cubic cesium hexachlorocerate(IV) (Cs2CeCl6) (space group Fm-3m, #225); PBEsol0; volume 33 Å³/atom; vs measured: Cs2CeCl6 (P-3m1): volume = 32.48 Å³/atom (diffraction)
orthorhombic Ti$_3$TaC$_3$ (titanium tantalum carbide) (space group Cmcm, orthorhombic), -1.6% biaxial strain in the (010) plane; r²SCAN+SOC; density of states within about 0.4 eV of the Fermi level 0.329 states/eV per atom